* wurtzite indium monoarsenide, +1% biaxial strain parallel to (0001): GGA-PBE strain energy 1.874 meV/atom, mean in-plane stress (negative in compression) 1.034 GPa
* B1 calcium monosulfide: GGA-PBE volume per atom 23 Å³ per atom [experiment: volume = 23.03 Å³/atom (diffraction)]
* orthorhombic Zr2CN (space group Pnnm, no. 58): GGA-PBEsol N(E) within ~0.4 eV of EF 0.342 states/eV per atom, energy relative to the Pm ordering 7.062 meV/atom
* defect chalcopyrite ZnGa2Se4 (space group I-4), +1.5% shear strain between [110] and [001]: GGA-PBEsol hole conductivity effective mass (directional harmonic mean) 0.267 m0, strain energy 0.596 meV/atom, shear stress τ 0.540 GPa